How well do first-principles methods describe Pr2Pd2Pb (P4/mbm)?

### Volume
| source | value | notes |
|---|---|---|
| lab | 23.81 Å³/atom | diffraction |
| r2SCAN meta-GGA | 24.67 Å³/atom | calculated |